DFT results

Within r²SCAN, Tl2OsF6 (#12) (remark: the magnetic order is undecided) is found to have a magnetic moment per atom of 0.00 μB per atom.
ZnFe2TcO6 (#146) was studied in r²SCAN, where its maximum magnetic moment on an individual atom equals 3.79 μ_B and its spontaneous magnetization equals 0.22 T.
La2ScAl3 (#194) was studied in r²SCAN, where its ρ equals 4.57 g/cm³, its decomposition energy ΔEd (compound minus competing phases) equals 4 meV per atom, its cohesive energy of the solid equals 4.24 eV per atom and its N(EF) equals 0.57 per eV per atom.
Within r2SCAN+U+rVV10, MoTcCl7 (#14) is found to have a ρ of 3.40 g/cm³.
Within G0W0 with spin-orbit coupling, ZnTa2O6 (zinc tantalate) (#149) is found to have a computed band gap Eg of 4.73 eV. When ZnTa2O6 (Pbcn) is measured, the band gap is 4.36 eV.
Within GGA-PBE, YSi3N5 (#4) is found to have a V/N of 12.2 A^3/atom.
quaternary Heusler TiFeCoAl was studied in r²SCAN, where its V/N equals 11.9 A^3/atom.
Within GGA-PBE, LiMgSn (#216) is found to have a computed band gap Eg of 0.00 eV.
BaIn2O4 (P21/m) was studied in r²SCAN, where its heat of formation equals -2.17 eV per atom.
Bi2AuO4Br (#127) was studied in r2SCAN+rVV10, where its ρ equals 9.18 g/cm³, its decomposition energy ΔEd (compound minus competing phases) equals 37 meV per atom and its cohesive energy of the solid equals 3.66 eV per atom.
Rb2AgIrBr6 (#87) was studied in HSEsol, where its magnetic moment per atom equals 0.00 μB per atom.
Within r²SCAN, Ba2AuTaO6 (#139) is found to have a magnetic moment per atom of 0.00 μB per atom.
O3-potassium chromite was studied in r2SCAN+U, where its computed minimum direct band gap equals 3.39 eV.
NaSb (#14) was studied in GGA-PBE, where its V/N equals 30.5 A^3/atom. Experiment gives it a volume of 29.80 Å³/atom (diffraction).
Within r²SCAN, K2CN2 (dipotassium cyanamide) (#12) is found to have a computed minimum direct band gap of 3.87 eV.
TaI2Cl3 (#59) was studied in HSE06, where its computed minimum direct band gap equals 3.02 eV.